Task: estimate the GLLB-SC result for an isolated sheet of WSSe (C2/m) (1-layer slab).
Answer: computed direct gap Eg,dir 2.327 eV
When WSSe (alloy, P63/mmc) is measured, the optical gap is 1.77 eV (1 layer, micro-photoluminescence peak).